DFT results

Task: estimate the r²SCAN result for Pd5Li [Cmmm] (remark: without LO-TO splitting).
Answer: highest zone-center phonon 354 cm-1

Task: estimate the GGA-PBEsol result for GaBP2 [P-4m2] (remark: doubtful: the gap is so narrow that the bands may be inverted).
Answer: electron effective mass 0.25 m_e

Q: What does GGA-PBEsol give for AuCuF6 [R-3]?
A: The volume is 14 Å³/atom.

Task: estimate the GGA-PBEsol result for MgCu2GeTe4 [I-42m].
Answer: density 5.465 g/cm³, mean distance to the nearest neighbour 2.589 Å, lattice constant a 6.137 Å, lattice constant c 11.85 Å and mean distance from the Ge site to its 4 nearest neighbours 2.635 Å

Task: estimate the GGA-PBEsol result for InB4P5 [R3m] (remark: without LO-TO splitting).
Answer: highest zone-center phonon 799 cm-1

Q: What does HSE give for Al3BN2P2 [P3m1]?
A: The elastic Debye temperature is 779.6 K.

Q: What does PET-OMat-S+D3(BJ) (machine-learned potential) give for Cd4Zn3S5Te2 [R3m]?
A: The volume is 25 Å³/atom.

Task: estimate the SCAN result for LiTiPdAl [F-43m].
Answer: electron effective mass 1.85 m_e

Q: What does GGA-PBEsol give for MgLaRu2Ge2 [P4mm]?
A: The resistivity at 300 K is 63 μΩ cm.

Q: What does PET-OMat-S (machine-learned potential) give for PdAuZn [Cm] ((001) biaxial strain, ε = -1.5%)?
A: The volume is 16 Å³/atom.

Q: What does r2SCAN+D3(BJ) give for diantimony trisulfide (Sb2S3) [P2_1/c] ((010) biaxial strain, ε = -0.8%)?
A: The longest distance from Sb to its first shell of neighbours is 2.522 Å and the strain normal to the (010) plane is 0.440 %.

Q: What does r²SCAN give for rhombohedral LaAlO3 [R-3c]?
A: The computed smallest direct gap is 4.440 eV.
When it is measured, the band gap is 5.6 eV (single crystal, optical measurement).

Task: estimate the HSE result for CrPdFe4 [F-43m].
Answer: computed band gap 0.0 eV

Q: What does GGA-PBEsol give for Mg2Hg4Se3S3 [P1]?
A: The bulk modulus is 54 GPa.

Task: estimate the r²SCAN result for MgCdZn2S4 [I-42m] (+0.75% uniaxial strain along [110]).
Answer: lowest optical phonon at the zone centre (negative if imaginary) 77.01 cm⁻¹, mean electronic relative permittivity 4.972 and long-wavelength refractive index (mean over directions) 2.230

Task: estimate the r²SCAN result for Cu4TiTeS3 [Cm].
Answer: highest zone-centre vibration of the computed cell 445.6 cm⁻¹ and energy of mixing from Cu4TiS4 and Cu4TiTe4 in the I-42m structure 18.97 meV/atom

Task: estimate the optB86b-vdW result for ordered Cd0.25Zn0.75Se0.75Te0.25 [Cm] (remark: doubtful: it includes the strain energy of another functional's geometry).
Answer: formation energy -0.5 eV/atom

Task: estimate the GGA-PBEsol result for Na2SrCdCl6 [Fm-3m].
Answer: lowest optical phonon at the zone centre (negative if imaginary) -94.87 cm⁻¹, mean electronic relative permittivity 2.734, long-wavelength refractive index (mean over directions) 1.653 and birefringence (extraordinary less ordinary index) 0.000

Task: estimate the r²SCAN result for MoPt2-type VPt2 [Immm] ((001) biaxial strain, ε = -1%).
Answer: longest distance from Pt to its first shell of neighbours 2.879 Å and strain normal to the (001) plane 0.956 %

Q: What does MACE-MPA-0 (machine-learned potential) give for Sr2Cu2MgO2S2 [I4/mmm]?
A: The bulk modulus is 76 GPa.

Q: What does SevenNet-0 (machine-learned potential) give for ordered Mg0.25Hg0.5Zn0.25Se [R3m] (ε_[0001] = +1.6%, uniaxial) (remark: without LO-TO splitting)?
A: The highest zone-center phonon is 254 cm-1.

Q: What does PET-OMat-S (machine-learned potential) give for Ni4TiGe3 [Im-3m]?
A: The volume is 13 Å³/atom.

Task: estimate the HSE result for α-zinc pyrovanadate ((001) biaxial strain, ε = +1%).
Answer: computed band gap 4.1 eV

Task: estimate the GGA-PBEsol result for ScAgZnAl [F-43m] ((001) in-plane biaxial strain of +3%, no out-of-plane cell relaxation) (remark: without LO-TO splitting).
Answer: highest zone-center phonon 222 cm-1

Task: estimate the r²SCAN result for AlGa2P2Sb [Cm] ((100) biaxial strain, ε = +1%).
Answer: longest distance from Sb to its first shell of neighbours 2.660 Å

Q: What does MACE-MPA-0 (machine-learned potential) give for YRu2GaSi [I4mm]?
A: The formation energy is -0.7 eV/atom.

Task: estimate the HSE result for MgBi4O8 [P-1].
Answer: longest distance from O to its first shell of neighbours 2.379 Å

Q: What does CHGNet 0.3.0 (machine-learned potential) give for VFe3 [Pm-3m] (ε_[111] = -0.5%, uniaxial)?
A: The lowest optical phonon at the zone centre (negative if imaginary) is 149.2 cm⁻¹.

Q: What does HSE give for carbon (C) [Fd-3m] (ε_[110] = -0.5%, uniaxial)?
A: The computed smallest direct gap is 6.901 eV.
Measurements on unstrained C (diamond, Fd-3m) find a smallest direct gap of 7.3 eV (298 K).

Q: What does SevenNet-l3i5 (machine-learned potential) give for ThCr2Si2-type BaRu2As2?
A: The formation energy is -0.7 eV/atom.

Q: What does PBEsol+D3(BJ) give for NaLiIn2Te4 [I-4] (+1.5% shear strain between [001] and [100])?
A: The energy relative to the unstrained cell is 0.189 meV/atom and the shear stress is 0.117 GPa.

Q: What does r²SCAN give for HgTe [F-43m] (-1.2% biaxial strain in the (001) plane)?
A: The lowest optical phonon at the zone centre (negative if imaginary) is 101.9 cm⁻¹, the mean lattice thermal conductivity at 300 K is 1.218 W/(m K), the lattice thermal conductivity across the c axis at 300 K is 1.198 W/(m K), the lattice thermal conductivity along the c axis at 300 K is 1.258 W/(m K) and the mean lattice thermal conductivity at 300 K with a single isotope of each element is 1.221 W/(m K).
As measured, unstrained HgTe (F-43m) has a thermal conductivity of 0.02 W/(cm K).